Simulation summary

## rock-salt BaSe
PBEsol results
mean atomic volume: 35.1 Å³/atom
lab value: volume = 35.94 Å³/atom (diffraction)

## PbS$_2$O$_5$ [P2$_1$/c, No. 14]
PET-OMat-S (machine-learned potential) results
mean atomic volume: 17.4 Å³/atom

## RhCu [R$\bar{3}$m, No. 166], P = 12 GPa
LDA results
mean atomic volume: 11.8 Å³/atom

## Na$_2$LiAg$_2$F$_5$ [Imm2, No. 44], P = 12 GPa
PBEsol results
mean atomic volume: 11.0 Å³/atom